DFT results

Compound & Symmetry & Case & Functional & Remark & Result & measured \\
\hline
Sc₄ZrAg₅ & #123 & - & PET-OMAD-S (machine-learned potential) & - & ΔE_f -0.24 eV/atom & - \\
Mn₄HgGaC₂ & #187 & - & MACE-MPA-0 (machine-learned potential) & - & lowest ω_opt(Γ) (< 0 if imaginary) 45.55 cm-1 & - \\
La8P3NS3 & R-3m & - & PET-OMat-S (machine-learned potential) & - & volume 27.3 A^3/atom & - \\
Ba₃Te₂O₉ & #166 & - & PET-OMat-S (machine-learned potential) & - & stiffness matrix element C44 38.17 GPa; Voigt-Reuss-Hill Poisson ratio ν_VRH 0.257; isotropic aggregate V_P 4.752 km/s; aggregate shear-wave velocity V_S 2.719 km/s; Debye temperature from elastic constants 362.9 K & - \\
Y₄CdAuZn₂ & #25 & - & MACE-MPA-0 (machine-learned potential) & - & volume 24.0 A^3/atom & - \\
SnGeSSe₃ & #11 & +3% biaxial strain in the (100) plane & optPBE-vdW & - & volume 25.9 A^3/atom & - \\
Lu3CP & Cmcm & on the lattice of Sc3CP & GGA-PBEsol & - & Debye temperature from elastic constants 327.7 K & - \\
Cu₃AsS₄ & #215 & +2% biaxial strain in the (111) plane & HSE & - & calculated E_gap 0.00 eV & unstrained Cu3AsS4 (Pmn21): band gap 1.24 eV \\
Ta₅Mn₃ & #123 & - & MACE-MPA-0 (machine-learned potential) & - & lowest ω_opt(Γ) (< 0 if imaginary) 59.24 cm-1 & - \\
BaV₄O₉ & #59 & - & r²SCAN & - & ΔE_f -2.82 eV/atom & - \\
tin & #63 & -1.5% biaxial strain in the (001) plane & r²SCAN+D3(BJ) & - & energy difference ΔE with respect to the unstrained lattice 4.891 meV per atom; average in-plane stress (tensile positive) -1.406 GPa & - \\
SnSSe & #186 & - & LDA+SOC & - & orientationally averaged effective hole mass (harmonic average) 0.486 m_e & - \\
scandium(III) chloride & #176 & - & GGA-PBEsol & - & volume 27.2 A^3/atom & ScCl3 (R-3): volume 26.11 Å³/atom (293 K, diffraction) \\
Ge₃SiC₄ & #187 & +1% uniaxial strain along [11-20] & rev-vdW-DF2 & - & volume 15.3 A^3/atom & - \\
Zr₂TiPt₄Si₄ & #71 & -1.2% uniaxial strain along [010] & r²SCAN & - & first-shell Si bond distance (max.) 3.008 Å; ⟨ε_⊥⟩ 0.355 % & - \\
Sc₂Fe₇ & #12 & - & GGA-PBEsol & - & ΔE_f -0.15 eV/atom & - \\
Co2PtCu & P4mm & - & PET-OMat-S (machine-learned potential) & without LO-TO splitting & ω_max(Γ) 254 cm-1 & - \\
Fe4PdPtB4 & P4/m & spins alternating (001) planes & r²SCAN-L & - & density of states N(E) averaged over approximately E_F ± 0.4 eV 0.721 states/eV per atom; maximum atom-resolved spin moment 2.312 μB & - \\
Hg₂PoTe & #123 & +3% uniaxial strain along [110] & r²SCAN & - & volume 29.8 A^3/atom & - \\
CuAgSb₂S₄ & #31 & - & MACE-MPA-0 (machine-learned potential) & - & volume 23.1 A^3/atom & - \\
Li₂AlGaSSe₃ & #1 & - & r²SCAN & - & orientationally averaged effective hole mass (harmonic average) 0.610 m_e & - \\
MnGa4 & Im-3m & - & TM & - & net spin moment 0.00 Bohr magnetons per atom & - \\
CeFeSi₂ & #63 & - & LDA & - & density of states N(E) averaged over approximately E_F ± 0.2 eV 1.201 states/eV per atom & - \\
Nb₃WFe₂ & #123 & no spin & LDA & - & calculated E_gap 0.00 eV & - \\
vanadium monosulfide & #186 & - & GGA-PBEsol & - & density of states N(E) averaged over approximately E_F ± 0.2 eV 0.807 states/eV per atom; mean carrier speed at the Fermi energy 2.686 10⁵ m/s; spin polarization P close to the Fermi level -34.50 %; maximum atom-resolved spin moment 1.939 μB; energy per atom referenced to the Pnma structure 537.6 meV per atom & - \\
Ta₂MoCo₈Ni & #156 & - & PET-OMat-S (machine-learned potential) & without LO-TO splitting & ω_max(Γ) 390 cm-1 & - \\
SnGe₅Se₅Te & #156 & - & HSE & - & calculated min. direct gap 0.791 eV & - \\
Mg2Cu & Fm-3m & - & LDA & - & volume 19.2 A^3/atom & Mg2Cu (Fddd): volume 18.22 Å³/atom (diffraction) \\
Cu₂ZnGaTe₄ & #5 & - & r²SCAN & - & density of states N(E) averaged over approximately E_F ± 0.4 eV 0.435 states/eV per atom; energy per atom referenced to the I4̄2m atomic arrangement -0.732 meV per atom & - \\
SrCaPd₂Cd₄Si₂ & #5 & - & PET-OMAD-S (machine-learned potential) & - & volume 21.0 A^3/atom & - \\
LaPdPb & #187 & - & r²SCAN & - & volume 26.0 A^3/atom & - \\
HfTi2Zn2Al2 & Cm & Cm order with 50% unlike pairs & GGA-PBEsol & - & density of states N(E) averaged over approximately E_F ± 0.4 eV 0.738 states/eV per atom; energy per atom referenced to the Cmmm atomic arrangement 2.702 meV per atom & - \\